| Crystal | Symmetry | Theory | Shear modulus [GPa] | Young's modulus [GPa] | observed |
|---|---|---|---|---|---|
| TiCoRu2Al2 | P3m1 | r²SCAN | 122 | 305 | - |
| LiCa4B3N6 | Im-3m | r²SCAN | 53 | 132 | - |
| alpha-PbO2-type SnO2 | Pbcn | r2SCAN+rVV10 | 91 | 239 | SnO2 (P42/mnm): shear modulus = 101.8 GPa (single crystal, average of measured elastic constants), Young's modulus = 236 GPa (298 K) |
| Ti4Gd8O19 | P-1, triclinic | r²SCAN | 63 | 163 | - |
| Pt2Hf | I4/mmm, tetragonal | r²SCAN | 59 | 161 | - |
| brannerite-type magnesium metavanadate | - | r2SCAN+U+rVV10 | 54 | 136 | - |
| AlSc12Se16 | I-43m, cubic | r²SCAN | 47 | 115 | - |
| CdIn10GeTe12Se6 | P1 | r2SCAN+rVV10 | 12 | 31 | - |
| Mo3Ac2S12 | C2/c, monoclinic | r²SCAN | 9 | 25 | - |
| Ta2HfC3 | P-3m1, trigonal | r²SCAN | 226 | 545 | - |
| WZn3O6 | P-421m, tetragonal | r2SCAN+rVV10 | 58 | 153 | - |
| Al3CuLu2 | R-3m, rhombohedral | r²SCAN | 64 | 157 | - |
| Pd9Mn2I | P-4m2, tetragonal | r²SCAN | 33 | 84 | - |
| Hf3C2S2 | R-3m, rhombohedral | r²SCAN | 49 | 119 | - |
| BaHf12C3N12 | C2/m | r²SCAN | 76 | 194 | - |
| AgZn3Pd(PO4)3 | C2/c | r2SCAN+rVV10 | 46 | 125 | - |
| Sr2Sc7Hf2In3C3O2 | P4mm | r²SCAN | 56 | 135 | - |
| Be4TeSe3 | Pmn21 | r²SCAN | 52 | 126 | - |
| LuNaTe2 | R-3m, rhombohedral | r2SCAN+rVV10 | 24 | 58 | - |
| Ca3N26 | P-1, triclinic | r²SCAN | 6 | 16 | - |
| Ir2TiHf | P4/mmm, tetragonal | r²SCAN | 82 | 219 | - |
| Ca3La2Th4Sb9 | Immm | r²SCAN | 33 | 84 | - |
| ZnRu4GeSi3 | Cmcm, orthorhombic | r²SCAN | 81 | 216 | - |
| Zr7Zn2N10 | C2/m, monoclinic | r²SCAN | 92 | 236 | - |
| Re3Sc2Si | P63/mmc, hexagonal | r²SCAN | 97 | 252 | - |
| GaIn2ScO6 | R3, rhombohedral | r²SCAN | 80 | 211 | - |
| Sc4CaO6 | C2/m, monoclinic | r²SCAN | 96 | 243 | - |
| Zr16Nb3N19 | R-3 | r²SCAN | 155 | 389 | - |
| lead chromate (PbCrO4) | I41/amd, tetragonal | r²SCAN | 15 | 42 | - |
| Mg2KHTe2 | P4/mmm, tetragonal | r2SCAN+rVV10 | 17 | 43 | - |
| VCsN2 | Fd-3m, cubic | r²SCAN | 50 | 132 | - |
| Bi2Sr4Te | I-42d, tetragonal | r2SCAN+rVV10 | 21 | 53 | - |